Computed values

Task: estimate the GGA-PBEsol result for Al2CuAu in P2_1/m.
Answer: V/N 15.5 Å³ per atom

Experiment gives SnNi3 (Fm-3m) a volume of 13.37 Å³/atom (diffraction).
Task: estimate the GGA-PBE result for SnNi3 in Pmmn.
Answer: V/N 13.0 Å³ per atom